First-principles data

Experiment gives FeSe (P4/nmm) a volume of 19.66 Å³/atom (295 K, diffraction). Within r2SCAN, β-FeSe in P4/nmm is found to have a V/N of 22.3 Å³ per atom. cubic SrGeO<sub>3</sub> was studied in r²SCAN+rVV10, where its G<sub>iso</sub> equals 140 GPa, its isotropic modulus of elasticity E equals 340 GPa, its ν (polycrystalline) equals 0.214, its elastic constant C<sub>11</sub> equals 343 GPa, its elastic constant C<sub>12</sub> equals 126 GPa and its elastic constant C<sub>13</sub> equals 126 GPa. Within r²SCAN+D3, SnP2S6 in R3 is found to have a V/N of 22.6 Å³ per atom. In the lab, B4C (R-3m) shows a refractive index of 3.19 (at 18500 nm). B<sub>4</sub>C in Cm was studied in PBE (remark: of the electrons alone, at long wavelengths), where its index of refraction (n) equals 2.65 and its birefringence equals 0.0417. Experiment gives InI (Cmcm) a formation enthalpy of -116.3 kJ/mol, or -0.6027 eV/atom (298 K). InI in Cmcm was studied in PET-OMATPES (a learned potential that was trained on r²SCAN), at its own relaxed structure and not DFT's, where its E<sub>form</sub> equals -0.55 eV per atom. α-BiTaO<sub>4</sub> was studied in r²SCAN+rVV10, where its energy of cohesion equals 6.19 eV per atom. wurtz-stannite Cu<sub>2</sub>MgSiS<sub>4</sub> was studied in r2SCAN, where its E<sub>form</sub> equals -0.85 eV per atom. Experimentally, YAlO3 (Pnma) has a refractive index of 1.95 (298 K, Ce-activated) and a size of the birefringence of 0.017 (single crystal, at 589 nm). Within r²SCAN+D3, YAP (YAlO<sub>3</sub>) (remark: of the electrons alone, at long wavelengths) is found to have an index of refraction (n) of 1.96 and a birefringence of 0.0317. ErSi<sub>2</sub> in P6/mmm was studied in revPBE+D3, where its E<sub>form</sub> equals -0.62 eV per atom. Experiment gives Sm2O3 (C2/m) a volume of 14.97 Å³/atom (diffraction). Sm<sub>2</sub>O<sub>3</sub> in C2/m was studied in BEEF-vdW, where its V/N equals 15.4 Å³ per atom. Within B3LYP, L12 LiAl<sub>3</sub> is found to have an E<sub>form</sub> of -0.18 eV per atom. Within PBE+D3, ilmenite NiTiO<sub>3</sub> in R-3 (remark: D3 may have made this false; the highest polar mode's) is found to have a transverse optical phonon frequency at the Γ point of 638 cm-1.